Computed values

PET-MAD-S 1.6 (machine-learned potential) predicts that WC-type MoN (space group P-6m2) (+1% uniaxial strain along [1-100]) (remark: without LO-TO splitting) has an ω$_{max}$(Γ) of 395 1/cm.

r2SCAN0 gives diantimony tritelluride (space group Pnma) a theoretical minimum direct band gap of 1.548 eV.

PET-MAD-S 1.6 (machine-learned potential) predicts that 4H-SiC (space group P63mc) (started as P63mc) has a volume of 10.4 Å3/atom. Experimentally, SiC (24-layer polytype, R3m) has a volume of 10.37 Å³/atom (diffraction).

rigid-ion Morse (force field) predicts that Al$_2$MgO$_6$Sn (space group R32) (under an applied pressure of 8 GPa) has a volume of 9.2 Å3/atom.

MACE-MPA-0 (machine-learned potential) gives GeMg$_4$O$_8$Si (space group F$\bar{4}$3m) (remark: without LO-TO splitting) an ω$_{max}$(Γ) of 745 1/cm.

LDA gives wurtzite-derived magnesium germanium nitride ((100) biaxial strain, ε = +3%) a theoretical E$_{gap}$ of 2.61 eV. Experiment gives MgGeN2 (Pna21) a band gap of 4.28 eV (film, optical transmittance).

rev-vdW-DF2 predicts that Fe$_3$Ge$_6$Mo$_3$Zr (space group Cmm2) (remark: not the ground state) has an electronic DOS in a window of about ±0.4 eV centered on the Fermi energy of 0.669 states/eV per atom, a spin polarization around the Fermi energy of -22.41 % and a highest spin moment of any atom of 2.158 μ_B.

GGA-PBEsol predicts that MgPdTe$_4$ (space group P2$_1$/c) has a ρ$_{calc}$ of 6.733 g/cm³, a mean nearest-neighbour (NN) spacing of 2.732 Å, a unit-cell parameter a of 6.718 Å, a lattice parameter b of 6.823 Å, a c-axis length of 6.899 Å and a β angle of the conventional unit cell of 90.66 °.

GGA-PBE gives HfZrSnO6 (space group P3m1) a formation energy of -2.71 eV atom⁻¹.

vdW-DF predicts that monoclinic sodium nickel dioxide (remark: not the ground state) has a highest spin moment of any atom of 0.709 μ_B. Experimentally, it has an ordered moment of 1 μB (monoclinic Jahn-Teller distorted layered structure, powder, for Ni, neutron diffraction).

GGA-PBEsol predicts that Co2Ni3Si10 (space group R-3m) has a unit-cell parameter a of 3.774 Å, a c-axis length of 46.42 Å, a ρ$_{calc}$ of 5.001 g/cm³, a mean nearest-neighbour (NN) spacing of 2.284 Å, a shortest bond length from Ni to its first coordination sphere of 2.299 Å and a longest Ni–neighbour distance in the first coordination sphere of 2.403 Å.

GFN1-xTB (tight binding) predicts that an isolated sheet of Mo$_2$NbReS$_8$ (biaxially strained in plane by +3%) has a strain energy of 15.88 meV per atom and a mean normal membrane stress (tension positive) of 2.648 N/m.

r²SCAN predicts that N$_5$Ti$_4$Zr (space group C2/m) (uniaxial [010] strain of -3%) has an electronic DOS in a window of about ±0.2 eV centered on the Fermi energy of 0.382 states/eV per atom.

GGA-PBE gives Mg$_6$O$_7$Zn (space group R$\bar{3}$m) ((0001) biaxial strain, ε$_∥$ = +2.4%, ε$_⊥$ = 0) a mean nearest-neighbour (NN) spacing of 2.160 Å, a shortest bond length from Mg to its first coordination sphere of 2.145 Å and a longest Mg–neighbour distance in the first coordination sphere of 2.164 Å.

MACE-MPA-0 (machine-learned potential) gives HfS$_4$Ti (space group P$\bar{4}$m2) a frequency of the lowest Γ-point optical mode (negative values denote imaginary frequencies) of 25.50 1/cm.

r²SCAN predicts that Hf$_2$O$_6$RbSc (space group Amm2) has a hole effective mass (harmonic mean over directions) of 1.773 m₀.

WC predicts that AlLuP$_2$ (space group P3m1) has a theoretical minimum direct band gap of 1.720 eV.

GGA-PBEsol predicts that rock-salt lanthanum monosulphide (space group Fm$\bar{3}$m) has a formation energy of -2.25 eV atom⁻¹. Measurements on it find a formation enthalpy of -456 kJ/mol (298 K).

LDA predicts that CoRu$_3$ (space group Cmmm) has a spin polarization around the Fermi energy of -14.44 %.

GGA-PBE predicts that TaNb2CN2 (space group P-6m2) (remark: doubtful: it includes the strain energy of another functional's geometry) has a formation energy of -0.88 eV atom⁻¹.

GGA-PBE predicts that zinc silicon nitride (space group R$\bar{3}$m) has a hole effective mass (harmonic mean over directions) of 0.677 m₀.

PET-MAD-S 1.6 (machine-learned potential) gives Ba$_2$O$_6$TiZr (space group P4/mmm) (uniaxial [110] strain of -1%) a strain energy of 1.077 meV per atom and a uniaxial stress (tension positive) of -2.542 GPa.

PBEsol+D3(BJ) gives w-BN (space group P63mc) a frequency of the lowest Γ-point optical mode (negative values denote imaginary frequencies) of 468.9 1/cm and a direction-averaged optical dielectric constant of 4.634. As measured, BN (zincblende, F-43m) has an electronic permittivity of 4.46 (300 K).

PET-OMat-S+D3(BJ) (machine-learned potential) predicts that GaBNP (space group P-6m2) has a frequency of the lowest Γ-point optical mode (negative values denote imaginary frequencies) of -57.22 1/cm.